Simulation summary

We ran HSE06 on an In_Be center in wurtzite beryllium oxide in P6_3mc (1 in 18) and found that its calculated widest band gap in the vicinity of the Fermi level is 4.905 eV, its calculated energy gap between occupied and unoccupied states is 0.725 eV, its M_tot per cell is 1 μB and its maximum local spin moment is 0.337 μB. In the lab, undoped BeO (P63mc) shows a band gap of 10.6 eV. When a S_Cl center in cubic Fr2SiCl6 in Fm-3m (1 in 24) is calculated with r²SCAN0 (remark: doubtful), the calculated widest band gap in the vicinity of the Fermi level is 2.971 eV. When a neutral Cd interstitial in La3CdAlS7 in P63 (24-atom cell) is calculated with r2SCAN, the calculated widest band gap in the vicinity of the Fermi level is 1.363 eV and the calculated energy gap between occupied and unoccupied states is 0.893 eV. When a Sc_Cu center in orthorhombic copper(I) dicyanamide in Cmcm (1 in 6) is calculated with optB88-vdW, the calculated widest band gap in the vicinity of the Fermi level is 0.909 eV and the calculated energy gap between occupied and unoccupied states is 0.000 eV. When Ge substituting for N in LiCa2NSe in P4/mmm (1 in 8) is calculated with HSE06, the calculated widest band gap in the vicinity of the Fermi level is 0.547 eV, the calculated energy gap between occupied and unoccupied states is 0.000 eV, the M_tot per cell is 1 μB and the maximum local spin moment is 0.263 μB. We ran HSE06 on a neutral He interstitial in MgZnS2 in P-4m2 (under +1.5% of biaxial strain in the (001) plane, 32-atom cell) and found that its calculated widest band gap in the vicinity of the Fermi level is 3.796 eV and its calculated energy gap between occupied and unoccupied states is 3.796 eV. We ran HSE06 on orthorhombic Fr4AuCl3 in Cmmm and found that its calculated widest band gap in the vicinity of the Fermi level is 3.631 eV and its calculated energy gap between occupied and unoccupied states is 3.631 eV. We ran r2SCAN on Sb substituting for Bi (3-fold site) in Bi2AsS2 in C2/m (12.5% Sb) and found that its calculated widest band gap in the vicinity of the Fermi level is 0.525 eV and its calculated energy gap between occupied and unoccupied states is 0.525 eV. When a nanosheet of ordered InSe0.75S0.25 is calculated with r²SCAN+rVV10, the calculated widest band gap in the vicinity of the Fermi level is 1.984 eV and the calculated energy gap between occupied and unoccupied states is 1.984 eV. We ran HSE06 on triclinic Ga4Al3As7 in P1 and found that its calculated widest band gap in the vicinity of the Fermi level is 2.008 eV and its calculated energy gap between occupied and unoccupied states is 2.008 eV. When a F_O center in rhombohedral calcium zirconate in R-3 (1 in 18) is calculated with PBEsol, the calculated widest band gap in the vicinity of the Fermi level is 4.255 eV and the calculated energy gap between occupied and unoccupied states is 0.000 eV. When a S_O center (next to 1 P) in tetragonal Y2VPO8 in I-4m2 (1 in 24) is calculated with r2SCAN, the calculated widest band gap in the vicinity of the Fermi level is 2.697 eV and the calculated energy gap between occupied and unoccupied states is 2.697 eV. When a neutral Sr_Sb center in double perovskite Sr2InSbO6 (40-atom cell) is calculated with HSE06, the calculated widest band gap in the vicinity of the Fermi level is 2.885 eV, the calculated energy gap between occupied and unoccupied states is 0.390 eV, the M_tot per cell is 3 μB and the maximum local spin moment is 0.400 μB. When undoped Sr2InSbO6 (P21/c) is measured, the band gap is 4.2 eV (powder, diffuse reflectance). When Br substituting for O (3-fold site) in HfO2 in Pca21 (1 in 16) is calculated with DD-r²SCANH, the calculated widest band gap in the vicinity of the Fermi level is 3.871 eV, the calculated energy gap between occupied and unoccupied states is 1.890 eV, the M_tot per cell is 1 μB and the maximum local spin moment is 0.367 μB. When HfO2 (phase not stated) is measured, the band gap is 6.0 eV (gate dielectric). We ran HSE06 on orthorhombic AgCu2PS4 in Pmn2_1 and found that its calculated widest band gap in the vicinity of the Fermi level is 2.492 eV and its calculated energy gap between occupied and unoccupied states is 2.492 eV. We ran HSE06 on a B_Ga center in hexagonal InGaO3 in P6_3/mmc (1 in 6) (remark: doubtful) and found that its calculated widest band gap in the vicinity of the Fermi level is 2.681 eV. Experimentally, undoped InGaO3 (β-Ga2O3 type, C2/m) has a band gap of 3.3 eV (approximate).